Simulation summary

When orthorhombic Sn(CN2)2 in Pbcn is calculated with HSE06, the theoretical least direct gap is 3.75 eV and the theoretical band gap with spin-orbit coupling is 3.75 eV. When cubic Mn2Sc2O7 in Fd-3m is calculated with HSE06, the theoretical least direct gap is 2.95 eV. As measured, ZnFe2O4 (Fd-3m) has a density of 5.34 g/cm³. As measured, ZnFe2O4 (spinel, Fd-3m) has a smallest direct gap of 2.3 eV (optical). When rhombohedral zinc ferrite in R-3 is calculated with HSE06, the theoretical least direct gap is 4.49 eV, the density is 4.19 g/cm³ and the energy above competing phases is 1 meV/atom. When AgBi12In19O48 in P1 is calculated with r²SCANh, the theoretical least direct gap is 1.85 eV and the density is 7.77 g/cm³. When monoclinic Mg4ThN4 in P2/c is calculated with r2SCAN, the theoretical least direct gap is 2.58 eV. When tetragonal Ba2CuGaS4 in I-4 is calculated with HSE06, the theoretical least direct gap is 2.53 eV, the theoretical band gap with spin-orbit coupling is 2.52 eV, the density is 4.52 g/cm³ and the energy above competing phases is 88 meV/atom. We ran HSE06 on monoclinic BaSrC3 in P2_1/m and found that its theoretical least direct gap is 0.79 eV and its theoretical band gap with spin-orbit coupling is 0.79 eV. When monoclinic Mg2InGaI6 in P2_1/m is calculated with HSE06, the theoretical least direct gap is 3.20 eV and the theoretical band gap with spin-orbit coupling is 2.69 eV. When orthorhombic SrAg2SiSe4 in I222 is calculated with HSE06, the theoretical least direct gap is 1.34 eV. When CdBeTe2 in Pna21 is calculated with r²SCAN+rVV10, the theoretical least direct gap is 2.30 eV. We ran HSE06 on rhombohedral Sr3As2O6 in R-3 and found that its theoretical least direct gap is 4.82 eV and its theoretical band gap with spin-orbit coupling is 4.70 eV. When Ba3TeO6 in R-3 is calculated with HSE06, the theoretical least direct gap is 4.49 eV. When tetragonal LuBiO4 in I4_1/amd is calculated with r²SCAN+rVV10, the theoretical least direct gap is 1.05 eV. We ran HSE06 on hexagonal lutetium oxyselenide in P6_3/mmc and found that its theoretical least direct gap is 3.03 eV and its theoretical band gap with spin-orbit coupling is 2.86 eV. In the lab, Cs2AgBiCl6 (Fm-3m) shows a band gap of 2.77 eV (cubic double perovskite, powder, optical absorption). When cubic cesium silver bismuth chloride is calculated with HSEsol, the theoretical least direct gap is 3.77 eV, the theoretical band gap with spin-orbit coupling is 2.25 eV, the density is 4.31 g/cm³ and the energy above competing phases is -15 meV/atom. When MgSc2Se4 (Fd-3m) is measured, the optical gap is 2.3 eV (a weak edge, below a stronger one near 2.8 eV, at 295 K, from a Tauc plot of absorption, on a powder). We ran HSE06 on orthorhombic magnesium scandium selenide in Cmcm and found that its theoretical least direct gap is 1.75 eV. When monoclinic Ga4O5 in C2/c is calculated with HSE06, the theoretical least direct gap is 3.81 eV and the density is 4.58 g/cm³. When BiMgSbO6 in P42nm is calculated with HSE06, the theoretical least direct gap is 1.86 eV. We ran HSE06 on trigonal magnesium pyrovanadate in P-3 and found that its theoretical least direct gap is 3.55 eV. We ran r2SCAN on tetragonal CsScTe2 in I-42d and found that its theoretical least direct gap is 2.34 eV. We ran HSE06 on Mg25Sn2As14 in P1 and found that its theoretical least direct gap is 1.20 eV. We ran HSE06 on Li3AcAs2 in P-3m1 and found that its theoretical least direct gap is 1.49 eV and its theoretical band gap with spin-orbit coupling is 1.02 eV. When monoclinic Ag2Au4Ga3Al3O12 in C2/m (nonmagnetic calculation) is calculated with HSE06, the theoretical least direct gap is 1.90 eV and the density is 8.89 g/cm³. When monoclinic Te6S3O20 in Pm is calculated with HSE06, the theoretical least direct gap is 3.51 eV.